Computed values

When AlAg (space group Pbcm) (2 + 2 superlattice) is calculated with PET-MAD-S 1.6 (machine-learned potential), the atomic volume is 16 A^3/atom. In the lab, AlAg (R-3m) shows a volume of 17.18 Å³/atom (diffraction). When BaSrTi2O6 (space group P4mm) (1 + 1 superlattice) is calculated with rigid-ion Morse (force field) (remark: doubtful), the atomic volume is 12 A^3/atom. When YScO3 (space group P-3m1, No. 164) (superlattice, 2/2 stacking) is calculated with PET-MAD-S 1.6 (machine-learned potential), the atomic volume is 12 A^3/atom. When Pb4MnFeSe4Te2 (space group P3m1, No. 156) (superlattice, 1/1 stacking) is calculated with GGA-PBEsol, the atomic volume is 26 A^3/atom. We ran GGA-PBE on hexagonal InGaO3 (space group P63/mmc) and found that its atomic volume is 12 A^3/atom. In experiments on InGaO3 (P63/mmc), the volume is 11.42 Å³/atom (diffraction). We ran GGA-PBEsol on ScYInGaN4 (space group R-3m) (2 + 2 superlattice) and found that its atomic volume is 12 A^3/atom. When RuRhCoNi (space group Pm, No. 6) (superlattice, 1/1 stacking) is calculated with GGA-PBEsol, the atomic volume is 12 A^3/atom. We ran GGA-PBEsol on Mg2SnGeO6 (space group Cm) (1 + 1 superlattice) and found that its atomic volume is 12 A^3/atom. When L10 NiPd (space group P4/mmm, No. 123) (superlattice, 1/1 stacking) is calculated with GGA-PBE, the atomic volume is 13 A^3/atom. When CuPt-ordered Ga0.5Al0.5As (space group R3m, No. 160) is calculated with PET-OMAD-S+D3(BJ) (machine-learned potential), the atomic volume is 22 A^3/atom. When PdGe (space group P6_3/mmc, No. 194) is calculated with GGA-PBE, the atomic volume is 17 A^3/atom. Measurements on PdGe (Pnma) find a volume of 15.75 Å³/atom (diffraction). We ran optB88-vdW on NbMoS4 (space group Cm) and found that its atomic volume is 19 A^3/atom.